crystal; space group; method; remark; formation energy [eV per atom]; measured
orthorhombic Sr2PbO4 (strontium lead oxide); Cmce, orthorhombic; DFT-PBEsol; -; -2.1; Sr2PbO4 (Pbam): formation enthalpy -1565 kJ/mol, or -2.317 eV/atom (powder, 298.15 K, isoperibol solution calorimetry in 6M HCl)
orthorhombic Co3Cu3Sb2 (cobalt copper antimonide); Amm2, orthorhombic; DFT-PBEsol; -; 0.1; -
orthorhombic CrTiF5 (chromium titanium fluoride); Immm, orthorhombic; r2SCAN+rVV10; doubtful: it includes the strain energy of another functional's geometry; -3.2; -
monoclinic Ag4 F2 Se1; P2/m, monoclinic; DFT-HSE06; doubtful: it includes the strain energy of another functional's geometry; -0.6; -
orthorhombic Ba3Ge4 (barium germanide); Immm, orthorhombic; MACE-MPA-0 (machine-learned potential); -; -0.6; -
rhombohedral Y2ScAlO6 (yttrium scandium aluminum oxide); R-3, rhombohedral; TPSS; doubtful: it includes the strain energy of another functional's geometry; -3.5; -
orthorhombic ordered LaP0.2As0.8; Immm, orthorhombic; MS-PBEl; doubtful: it includes the strain energy of another functional's geometry; -1.6; -
rhombohedral Sb1 Sc1 Se1 Te2; R-3m, rhombohedral; DFT (LDA); doubtful: it includes the strain energy of another functional's geometry; -0.8; -